First-principles data

| Compound | Symmetry | System | Functional | Remark | Result | experiment |
|---|---|---|---|---|---|---|
| Ta-Pt compound Ta5Pt3 | Cmmm | - | WC | - | density of states N(E) averaged over approximately E_F ± 0.2 eV 0.766 states/eV per atom | - |
| Cu3BiS4 (copper bismuth sulfide) | P-43m | - | DFT-PBEsol | without LO-TO splitting | highest Γ-point phonon frequency 300 cm^-1 | - |
| Pt-Au-In compound PtAuIn2 | P-3m1 | - | OFR2 | - | heat of formation -0.44 eV per atom | - |
| Co-Pd compound CoPd7 | Fm-3m | - | DFT-r2SCAN | doubtful | density of states N(E) averaged over approximately E_F ± 0.2 eV 0.955 states/eV per atom | - |
| Ir-Zn compound Ir3Zn | P4/mmm | - | DFT-r2SCAN | - | softest optical mode frequency at q = 0 (negative if unstable) 102.7 cm^-1 | - |
| TaPt2S5Te | Cm | - | r²SCAN+D3(BJ) | - | mass per unit volume 7.689 g/cm^3; avg. NN distance r_NN 2.409 Å; b-axis lattice constant 3.508 Å; c lattice constant 8.293 Å; lattice angle β of the conventional cell 105.3 °; S–neighbour distance averaged over the 3 closest atoms 2.451 Å | - |
| Sc4Zr2Bi2ON | I4/mmm | - | PET-OMat-S (machine-learned potential) | - | bulk elastic modulus 90 GPa | - |
| Mg2OS | Pmmn | - | DFT-HSE06 | - | calculated bandgap energy 4.36 eV | - |
| MgSc2O4 (magnesium scandium oxide) | Imma | - | PET-OMAD-S (machine-learned potential) | without LO-TO splitting | highest Γ-point phonon frequency 685 cm^-1 | - |
| CsNaCdTe2 | I-4m2 | - | DFT-r2SCAN | - | average κ_L at 300 K 0.847 W/mK; phonon thermal conductivity κ_ph in the plane normal to c at 300 K 1.042 W/mK; lattice contribution to the c-axis thermal conductivity at 300 K 0.456 W/mK; directionally averaged lattice thermal conductivity at 300 K without isotope scattering 0.850 W/mK | - |
| LaNiGa | P-6m2 | - | optPBE-vdW | - | cell volume per atom 21.7 Å³ per atom | LaNiGa (P21/c): volume 20.64 Å³/atom (diffraction) |
| Nb-V-Mo compound NbVMo | P3m1 | - | DFT-r2SCAN | - | mass per unit volume 8.506 g/cm^3; avg. NN distance r_NN 2.684 Å; unit-cell edge length a 4.379 Å; c lattice constant 2.819 Å; average distance from the V site to its 8 nearest neighbors 2.731 Å | - |
| RbPSe3 | Immm | - | PBEsol+D3(BJ) | doubtful: it relaxed to a cell whose proportions differ from the given one's by over 8% | heat of formation -0.48 eV per atom | - |
| Cs2K2Mg4SbP3 | I4mm | - | DFT-PBEsol | without LO-TO splitting | highest Γ-point phonon frequency 331 cm^-1 | - |
| Y-Pt-Al compound YPt2Al | P6_3/mmc | - | DFT-PBEsol | - | density of states N(E) averaged over approximately E_F ± 0.2 eV 0.502 states/eV per atom; Voigt–Reuss–Hill shear modulus 52.12 GPa; modulus of elasticity (Hill average) 139.3 GPa; elastic stiffness coefficient c11 218.8 GPa; elastic stiffness coefficient c12 133.6 GPa; elastic stiffness coefficient c13 96.85 GPa | - |
| ordered Si0.5Ge0.3Sn0.2 | R3m | pressurized to 4 GPa | GFN1-xTB (tight binding) | - | cell volume per atom 23.4 Å³ per atom | - |